Calculated properties

Compound; Space group; Method; Result; lab value
NaMgHg2; P4/mmm; DFT (r2SCAN); net magnetic moment 0.0 μB per atom; -
wurtzite GeSi; P63mc; r2SCAN+rVV10, averaged at 300 K; mean hole mass 0.36 mₑ; -
NbGeAs; P4/nmm; r2SCAN+rVV10; volume 17 Å³ per atom; -
NdGaSb2; No. 122; DFT (r2SCAN); "density 7.07 g/cm³; energy above competing phases 70 meV/atom; states at Fermi level 0.21 per eV per atom"; NdGaSb2 (tetragonal, I41/amd): density 7.209 g/cm³ (single crystal, calculated from X-ray cell)
KB2F7; No. 1; hybrid DFT (HSE06); theoretical least direct gap 10.82 eV; -
Na2CdSn; No. 194; rev-vdW-DF2; formation energy -0.2 eV per atom; -
barium monofluoride; No. 129; vdW-DF3-opt2; net magnetic moment 0.0 μB per atom; -
ordered Hg0.5Zn0.5Se2C2N2; No. 82; DFT (r2SCAN); volume 22 Å³ per atom; volume 21.32 Å³/atom (293 K, diffraction)
TiGeTe4; No. 36; r2SCAN+D4; net magnetic moment 0.0 μB per atom; -
LaAg2In2; No. 139; DFT (r2SCAN); volume 24 Å³ per atom; -
CdI2-type hafnium(IV) telluride; -; phonons alone in PBEsol, at 300 K; mean free path of electrons at 300 K 6.9 nm; -
Li2PdGe; No. 216; DFT (r2SCAN); "highest vibration at Γ, without the longitudinal shift 418 cm⁻¹; lowest optical vibration 152 cm⁻¹; root-mean-square frequency of the vibrations 270 cm⁻¹"; -
KLuO2; R-3m; hybrid DFT (HSE06); static dielectric constant 13; -
NaMgP; No. 129; DFT (r2SCAN); electronic permittivity by r2SCAN 5.92; -
Li3NbO4; I-43m; DFT (r2SCAN); "density 3.99 g/cm³; energy above competing phases -35 meV/atom; cohesive energy 5.44 eV/atom"; -
Y2S3; R-3c; PBEsol, Reuss's bound at 300 K; Reuss bulk modulus at 300 K by PBEsol 74 GPa; -